Calculated properties

AsTaO4 (Cmmm), on the lattice of SbTaO4 by DFT-PBEsol => lowest optical phonon frequency at Γ (imaginary shown as negative) -270.9 cm^-1, ε∞ (isotropic average) 8.144
monoclinic HfGe2TiO8 (C2/m) by r2SCAN0 => calculated bandgap energy 4.30 eV
rhombohedral SnGeSSe (R3m) by DFT-PBEsol => a-axis lattice constant 3.980 angstrom, unit cell dimension c 19.93 angstrom, crystal density 5.511 g/cm³, average nearest-neighbor distance 2.728 angstrom
orthorhombic AuTe2I (Pmma), -1.2% biaxial strain in the (001) plane by DFT-PBE => mean atomic volume 32.5 A^3/atom [experiment: unstrained AuTe2I (Pmma): volume = 30.24 Å³/atom (diffraction)]
rock-salt calcium telluride (Fm-3m), +2% uniaxial strain along [001], other dimensions held by DFT-PBEsol => calculated Eg^dir 2.476 eV
hexagonal GaPb3 (P63/mmc), +3% biaxial strain in the (0001) plane, other dimensions held by SCAN (remark: doubtful) => strain energy Es 15.10 meV atom⁻¹
B2 ZrRu, at 10 GPa by MS2 => electronic DOS in a window of about ±0.2 eV centered on the Fermi energy 0.274 states/eV per atom, average vF 7.451 10⁵ m/s
Ti2Ni2AlSb (R3m) by PET-OMat-S (machine-learned potential) (remark: without LO-TO splitting) => maximum zone-center phonon frequency (no LO-TO splitting) 317 cm^-1